First-principles data

PET-MAD-S 1.6 (machine-learned potential) gives MgSe (magnesium selenide) (space group P42/mnm) a volume of 28 Å³/atom.
BLYP gives AgTlGeF6 (space group P312) a volume of 20 Å³/atom.
PBEsol gives hcp magnesium (space group P63/mmc) (-3.6% uniaxial strain along [11-20]) a volume of 22 Å³/atom. As measured, unstrained Mg (P63/mmc) has a volume of 23.24 Å³/atom (diffraction).
LDA gives In2GaN3 (space group P-3m1) (-0.75% uniaxial strain along [0001]) a volume of 11 Å³/atom.
PET-OMat-S (machine-learned potential) predicts that Ga4SiGeTe2 (space group I-4) has a volume of 27 Å³/atom.
r²SCAN predicts that InGa6P5As2 (space group R3m) (-0.75% uniaxial strain along [11-20]) has a volume of 22 Å³/atom.
r²SCAN+rVV10 predicts that PdNiGe (space group P4/nmm) (+1% uniaxial strain along [110]) has a volume of 13 Å³/atom.
PBEsol predicts that In3Ga2AsSb4 (space group R3m) (-0.75% uniaxial strain along [0001]) has a volume of 31 Å³/atom.
LDA gives ilmenite-type calcium metaplumbate a volume of 14 Å³/atom.
r²SCAN+rVV10 gives Sr2Fe3O5 (space group Cmmm) a volume of 14 Å³/atom.
PBEsol gives CuPbAsO4 (space group P-1) (+1.5% biaxial strain in the (001) plane) a volume of 15 Å³/atom.
HSE06 gives Cd5Hg3S8 (space group P3m1) (-2% biaxial strain in the (0001) plane) a volume of 25 Å³/atom.
r²SCAN predicts that ZrNbWPd (space group Immm) (-2% uniaxial strain along [010]) has a volume of 17 Å³/atom.
r²SCAN gives Cu6Ga2N (space group Fm-3m) a volume of 12 Å³/atom.
MACE-MPA-0 (machine-learned potential) gives Zr2MoCu (space group P4/mmm) a volume of 18 Å³/atom.
PBEsol predicts that Na4HClBr2 (space group P2/m) has a volume of 22 Å³/atom.
PBEsol predicts that PtPd2Tl (space group C2/m) has a volume of 16 Å³/atom.
r²SCAN gives Cu2GaBSe4 (space group I-4) a volume of 19 Å³/atom.
PBEsol gives CaSn3PbS5 (space group Imm2) a volume of 24 Å³/atom.
HISS predicts that SrMg2H6 (space group P-31m) has a volume of 13 Å³/atom.
MS-PBEl gives LaIr (space group P63/mmc) a volume of 25 Å³/atom.
MACE-MPA-0 (machine-learned potential) predicts that Hf2PbAs3 (space group P-4m2) has a volume of 21 Å³/atom.
r²SCAN predicts that Ir7Cd (space group Fm-3m) has a volume of 15 Å³/atom.
r²SCAN gives wurtzite aluminum phosphide (space group P63mc) (+2% biaxial strain in the (0001) plane) a volume of 21 Å³/atom.